monoclinic SnTi2O6 in C2 (+0.5% biaxial strain in the (001) plane) was studied in DFT (PBEsol), where its distance from Ti to its farthest first-shell neighbor equals 1.815 Å and its strain along the (001) plane normal equals 0.092 %. Within PET-OMat-S (machine-learned potential), Ba2OS in R-3m is found to have a mean atomic volume of 27 A^3/atom. Within PET-MAD-S 1.6 (machine-learned potential), monoclinic Ga5AlN6 in Cm (+4.5% biaxial strain in the (100) plane) is found to have a mean atomic volume of 12 A^3/atom. monoclinic CdSnO3 in C2/m was studied in DFT (LDA) (remark: doubtful), where its orientationally averaged effective hole mass (harmonic average) equals 2.035 m₀. Within optB86b-vdW, cubic MnZn in Pm-3m (remark: without LO-TO splitting) is found to have a highest optical phonon frequency at Γ of 245 1/cm. Within DFT (PBE), tetragonal ZrGeO4 in I-4m2 (at 2 GPa) is found to have a mean atomic volume of 13 A^3/atom. Experimentally, ZrGeO4 (I41/a) at ambient pressure has a volume of 10.41 Å³/atom (diffraction). Within B3LYP, La2YAlO6 in Pm is found to have a calculated direct band gap of 5.203 eV. hexagonal TiMo2ReSe8 in P-6m2 was studied in rev-vdW-DF2, where its mean atomic volume equals 21 A^3/atom.